pyrochlore Ta$_2$Pb$_2$O$_7$ (Fd$\bar{3}$m, no. 227), 3 GPa by PBE -> lattice constant a 10.74 Å, density 9.515 g/cm³, mean distance to the nearest neighbour 2.094 Å, shortest distance from O to its first shell of neighbours 2.008 Å, longest distance from O to its first shell of neighbours 2.326 Å, change in volume -1.831 %
TiZrSr$_2$O$_6$ (P4/mmm, no. 123), 5 GPa by PBE -> lattice constant a 5.670 Å, lattice constant c 4.044 Å, density 5.240 g/cm³, mean distance to the nearest neighbour 2.145 Å, shortest distance from Zr to its first shell of neighbours 2.022 Å, longest distance from Zr to its first shell of neighbours 2.067 Å
SiSn (Cm, no. 8), biaxial ε$_∥$ = -1%, (010) plane by PBEsol -> lattice constant a 13.97 Å, lattice constant b 4.237 Å, lattice constant c 7.246 Å, density 4.614 g/cm³, mean distance to the nearest neighbour 2.499 Å, shortest distance from Si to its first shell of neighbours 2.391 Å
Bi$_4$Pt$_4$Y$_3$La (Cm, no. 8), biaxial ε$_∥$ = +1.2%, (001) plane by PBEsol -> lattice constant a 15.91 Å, lattice constant b 4.798 Å, lattice constant c 8.129 Å, density 10.99 g/cm³, mean distance to the nearest neighbour 2.872 Å, shortest distance from La to its first shell of neighbours 2.954 Å
Ga$_4$PAs$_2$Sb (R3m, no. 160), biaxial ε$_∥$ = +1%, (0001) plane by PBEsol -> lattice constant a 4.086 Å, lattice constant c 39.50 Å, density 5.072 g/cm³, mean distance to the nearest neighbour 2.447 Å, shortest distance from P to its first shell of neighbours 2.346 Å, longest distance from P to its first shell of neighbours 2.456 Å
MoWS$_4$ (R3m, no. 160), -1.5% [1$\bar{1}$00] uniaxial strain by PBE+D3(BJ) -> lattice constant a 3.122 Å, lattice constant c 36.18 Å, density 6.596 g/cm³, mean distance to the nearest neighbour 2.391 Å, shortest distance from Mo to its first shell of neighbours 2.387 Å, longest distance from Mo to its first shell of neighbours 2.400 Å
InCu$_4$FeLa (R$\bar{3}$m, no. 166) by PBE -> lattice constant a 5.080 Å, lattice constant c 31.16 Å
SnGeO$_4$ (Cmmm, no. 65), 5 GPa by PBEsol -> lattice constant a 6.402 Å, lattice constant b 6.499 Å, lattice constant c 3.040 Å, density 6.704 g/cm³, mean distance to the nearest neighbour 1.917 Å, shortest distance from Ge to its first shell of neighbours 1.873 Å
Ga$_{16}$Rh$_3$Eu$_4$ (P4/mmm, no. 123) by PBE+U -> lattice constant a 6.262 Å, lattice constant c 11.49 Å
Ti3VO8 (Immm), +1% uniaxial strain along [010] by PBE -> lattice constant a 5.868 Å, lattice constant b 6.597 Å, lattice constant c 6.570 Å, density 4.212 g/cm³, mean distance to the nearest neighbour 1.942 Å, shortest distance from O to its first shell of neighbours 1.919 Å
pre-perovskite PbTiO3 (I4/m), +3.6% biaxial strain in the (001) plane by r2SCAN -> lattice constant a 12.92 Å, lattice constant c 3.725 Å, density 6.476 g/cm³, mean distance to the nearest neighbour 1.921 Å, shortest distance from Ti to its first shell of neighbours 1.786 Å, longest distance from Ti to its first shell of neighbours 1.937 Å [experimental value: unstrained PbTiO3 (P4mm): density 7.78 g/cm³ (ceramic); unstrained PbTiO3 (I4/m): a = 12.385, c = 3.82 Å (293 K, diffraction)]
NbZrPbBaO$_6$ (P4mm, no. 99) by PBE -> lattice constant a 4.159 Å, lattice constant c 8.329 Å, density 7.201 g/cm³, mean distance to the nearest neighbour 2.228 Å
CrTiC$_2$ (R$\bar{3}$m, no. 166), biaxial ε$_∥$ = +1%, (0001) plane by PBEsol -> lattice constant a 2.959 Å, lattice constant c 14.34 Å, density 5.675 g/cm³, mean distance to the nearest neighbour 2.067 Å, shortest distance from Ti to its first shell of neighbours 2.123 Å, longest distance from Ti to its first shell of neighbours 2.123 Å
Au3Ag2In2Sn2 (Imm2), -0.75% biaxial strain in the (100) plane by PBE -> lattice constant a 4.638 Å, lattice constant b 4.650 Å, lattice constant c 19.70 Å, density 9.955 g/cm³, mean distance to the nearest neighbour 2.818 Å, shortest distance from Au to its first shell of neighbours 2.806 Å
TiHfO$_4$ (P4/mmm, no. 123) by r2SCAN -> lattice constant a 3.484 Å, lattice constant c 4.926 Å, density 8.063 g/cm³, mean distance to the nearest neighbour 2.120 Å [experimental value: TiHfO4 (Pbcn): density 7.21 g/cm³]
CoTiSi (P$\bar{6}$2m, no. 189) by PBEsol -> lattice constant a 5.956 Å, lattice constant c 3.681 Å, density 5.943 g/cm³, mean distance to the nearest neighbour 2.390 Å, shortest distance from Si to its first shell of neighbours 2.305 Å, longest distance from Si to its first shell of neighbours 2.591 Å